titanium tantalum zinc carbide TiTaZnC, (11-20) thin film, thickness t ≈ 9 Å (ordered-cell indices) | MS-B86bl | work function φ 3.04 eV
strontium indium nitride SrInN (P4/nmm, tetragonal), (100) face, film 9.6 angstroms in thickness | r²SCAN+D3(BJ)-ATM | work function φ 3.00 eV
Mn2Fe5 (P-1), (010) surface, 10.6 Å film | GGA-PBEsol | work function φ 4.13 eV
Rh-Pt-Zn compound Rh4Pt5Zn (P4/mmm, tetragonal), (101) face, film 8.1 angstroms in thickness | WC | work function φ 4.73 eV
Pt-Ag compound Pt4Ag, (101) thin film, around 10 Å thick, {531} surface in the parent cubic setting, substitutional Ni on the outermost Pt sites | HSE (remark: doubtful) | work function φ 4.51 eV
Y2InP (R-3m), (11-20) surface, 7.7 Å film | r²SCAN+SOC | work function φ 3.04 eV
vanadium carbide V4C3 (R-3m, rhombohedral), (11-20) face, film 5.8 angstroms in thickness | r²SCAN | work function φ 3.88 eV
CoPtGe4 (R-3m), (11-20) surface, 6.1 Å film | r²SCAN+rVV10 | work function φ 4.81 eV
Ir-Ni compound Ir3Ni (I4/mmm, tetragonal), (100) face, film 9.4 angstroms in thickness | HSE | work function φ 5.55 eV
diyttrium carbide electride, (11-20) face, film 5.3 angstroms in thickness | GGA-PBEsol | work function φ 2.97 eV [observed: Y2C (R-3m): work function 2.9 eV (polycrystal, photoelectron spectroscopy)]
iridium cobalt germanide IrCoGe2 (Fm-3m, cubic), (110) face, film 4.2 angstroms in thickness | optB86b-vdW+SOC | work function φ 5.12 eV
Mn-Pt-Cu-Al compound MnPtCuAl (F-43m, cubic), (110) face, film 8.5 angstroms in thickness | r²SCAN | work function φ 4.55 eV